Q: What does rev-vdW-DF2 give for Na2ZrS3 (space group Imm2)?
A: The density is 3.10 g/cm³.

Task: estimate the DFT (r2SCAN) result for NiTi2S4 (space group Pm).
Answer: energy of formation -1.2 eV per atom

Q: What does DFT (r2SCAN) give for penroseite (nickel diselenide)?
A: The volume is 18 Å³ per atom.
Measurements on NiSe2 (Pa-3) find a volume of 17.65 Å³/atom (diffraction).

Q: What does derived from G0W0@HSE06 give for Li6NBr3 (space group I4/m)?
A: The widening of HSE06's gap by G0W0 is 1.19 eV.

Q: What does r2SCAN+rVV10 give for Fr2TaOF5 (space group I4mm)?
A: The net moment is 0.0 μB per atom.

Q: What does r2SCAN+U give for MgFe4TiO8 (space group C2/m)?
A: The net moment is 0.1 μB per atom.

Q: What does DFT (PBE) give for Cr2MnB2 (space group P4/mbm)?
A: The largest atomic moment is 1.47 μB, the magnetisation is 0.00 T, the size of the spin polarisation at Fermi level is 0.0 % and the lead of parallel spins over the best other order is -51 meV per magnetic atom.

Task: estimate the hybrid DFT (HSE06) result for Bi2Si2O7 (space group C2/m).
Answer: calculated band gap 3.5 eV